Simulation summary

| compound | space group | system | method | remark | maximum zone-center phonon frequency (no LO-TO splitting) [cm^-1] | experimental value |
|---|---|---|---|---|---|---|
| AgNi3 | Pm-3m | cell parameters taken from Ni3In | rVV10 | without LO-TO splitting | 229 | - |
| PbO2 | C2/m | +3% uniaxial strain along [010] | PBEsol | without LO-TO splitting | 605 | unstrained PbO2 (P42/mnm): highest zone-centre phonon 653 cm⁻¹ (Raman) |
| LaAuO2 | R-3m | +1% biaxial strain in the (0001) plane | HSE06 | without LO-TO splitting | 639 | - |
| LaY | P-6m2 | - | PET-OMat-S (machine-learned potential) | without LO-TO splitting | 77 | - |
| AgAuPt2 | P2/m | +2% equibiaxial strain in (001) | HSE06 | without LO-TO splitting | 185 | - |
| KLaSe2 | R-3m | - | PBEsol | without LO-TO splitting | 169 | - |
| OS5SrTa2 | Cm | +2% [001] uniaxial strain, lateral dimensions fixed | r²SCAN | without LO-TO splitting | 550 | - |
| Al5C3N | P63mc | -0.5% uniaxial deformation along [11-20] | r²SCAN | without LO-TO splitting | 894 | unstrained Al5C3N (P63mc): highest zone-centre phonon 855 cm⁻¹ (powder, Raman backscattering) |
| Cs3Fr2H6Na | Cm | - | HISS | without LO-TO splitting | 786 | - |
| AlMnSn | I4mm | - | LDA | without LO-TO splitting | 371 | - |
| AlGa2In2P5 | I-4m2 | - | GFN1-xTB (tight binding) | without LO-TO splitting | 389 | - |
| Ag2MgSrZn2 | P-3m1 | - | PBEsol | without LO-TO splitting | 213 | - |
| As4S5 | P21 | - | PET-OMAD-S+D3(BJ) (machine-learned potential) | without LO-TO splitting | 377 | - |
| Ge4O9Sr | C2 | - | HSE06 | without LO-TO splitting | 909 | - |
| ScZrRuPt | F-43m | -1% biaxial strain in the (001) plane | r²SCAN | without LO-TO splitting | 250 | - |
| RhNi2Mg3 | P4/mmm | - | PBEsol | without LO-TO splitting | 330 | - |